With PBEsol+DMFT, we obtain for antiperovskite Cr3PtN (remark: not the ground state) a largest long-lived d-shell local moment in the paramagnetic state of 0.917 μ_B, a max. instantaneous d moment of 2.243 μ_B and a quasiparticle mass enhancement of 1.946.
Calculations on tetragonal YCo2NiB (space group P4/mmm) with HISS (remark: doubtful: a missing or small moment may come from starting with too little spin, or none) yield a K0 of 190 GPa.
With LDA, we obtain for rhombohedral ZrCoSi2 (space group R-3m) a calculated band gap of 0.0 eV.
With r2SCAN, we obtain for orthorhombic Mg2InSbN4 (space group Pmn21) a V/N of 14 Å^3/atom.
With SCAN+rVV10, we obtain for CdHgS2 (space group R3m) a calculated band gap of 0.3 eV.
With r2SCAN, we obtain for monoclinic Na2LaScTe4 (space group P2/m) an E_form of -1.5 eV atom⁻¹.
With r2SCAN+D4, we obtain for monoclinic Zn3Al (space group C2/m) (+2% biaxial strain in the (010) plane) an average DOS within approximately ±0.2 eV of the Fermi level of 0.283 states/eV per atom.
With PBEsol, we obtain for kesterite-type Cu2ZnSnSe4 (-2% uniaxial strain along [001]) (remark: without LO-TO splitting) an ω_max(Γ) of 222 1/cm. When unstrained Cu2ZnSnSe4 (I-4) is measured, the highest zone-centre phonon is 236 cm⁻¹ (powder, Raman).
Calculations on trigonal LaGeTaO6 (space group P-31c) with r2SCAN (remark: doubtful) yield a mh* (harmonic average over directions) of 4.041 m₀.
Calculations on tetragonal SrZrPd2 (space group P4/mmm) with SevenNet-l3i5 (machine-learned potential) yield a GH of 16.72 GPa, an E_Hill of 46.51 GPa, a stiffness matrix element C11 of 99.54 GPa, a stiffness matrix element C12 of 66.10 GPa, a stiffness matrix element C13 of 49.65 GPa and a stiffness matrix element C33 of 109.8 GPa.
With r2SCAN, we obtain for rhombohedral BaSrSbCl (space group R3m) an E_form of -1.8 eV atom⁻¹.
Calculations on AgAuS (space group P21/m) (-2% biaxial strain in the (100) plane) with r2SCAN+D3(BJ) yield a longest Ag–neighbour distance in the first coordination sphere of 2.505 Å and an out-of-plane strain normal to (100) of 2.860 %.